Calculated properties

With HSE06 hybrid DFT, we obtain for CdF6Si (R-3, rhombohedral) (biaxially strained by +2% in the (10-10) plane, cell otherwise fixed) a wavenumber of the lowest-lying optical phonon at the Brillouin zone centre (negative if imaginary) of 72.83 1/cm. With SevenNet-l3i5 (machine-learned potential), we obtain for AuLiTe2 (P3m1, trigonal) a wavenumber of the lowest-lying optical phonon at the Brillouin zone centre (negative if imaginary) of 11.63 1/cm. Calculations on GaLi2Mg2O6Tl (C2, monoclinic) (-0.75% equibiaxial strain in (001)) with r2SCAN meta-GGA yield a d_max from Li to its first coordination shell of 2.303 Å and a lattice strain Δd/d_0 of the (001) planes of 0.345 %. Calculations on F3OW (Cmcm, orthorhombic) (+1.6% equibiaxial strain in (100)) with r²SCAN+rVV10 (remark: without LO-TO splitting) yield a highest Γ-point phonon frequency of 817 1/cm. With r2SCAN meta-GGA, we obtain for BaRaSe2 (R-3m, rhombohedral) a density of 5.636 g/cm3, an average nearest-neighbor distance of 3.357 Å, a lattice parameter a of 4.769 Å, a c-axis length of 23.39 Å and a mean Ba-site bond distance (CN = 6) of 3.340 Å. Calculations on Au2KRb (P4/mmm, tetragonal) with OFR2 yield a formation energy from the elements of -0.21 eV atom⁻¹. With r2SCAN meta-GGA, we obtain for Al4AsP3 (P3m1, trigonal) a volume of 21.1 Å3/atom. Calculations on half-Heusler HfPtGe (F-43m) with r2SCAN meta-GGA yield a lattice parameter a of 6.138 Å, a density of 12.82 g/cm3, an average nearest-neighbor distance of 2.658 Å and a minimum pair distance r_min around Pt sites of 2.658 Å. Calculations on Ca2In2S5 (P-3m1) (-1.6% biaxial strain in the (0001) plane) with r²SCAN+D3(BJ) yield a computed energy band gap of 1.28 eV. With TM, we obtain for P3SiZr2 (P-4m2, tetragonal) (remark: doubtful: it includes the strain energy of another functional's geometry) a formation energy from the elements of -1.02 eV atom⁻¹. With rSCAN, we obtain for FeGa (Pm-3m) a volume of 12.7 Å3/atom. When FeGa (R-3m) is measured, the volume is 13.33 Å³/atom (diffraction). With DFT (PBEsol), we obtain for NbPt (Pmma) (-0.8% uniaxial strain along [001]) a computed energy band gap of 0.00 eV. Experimentally, unstrained NbPt (phase not stated) has a band gap of 0 eV (a metal, no gap).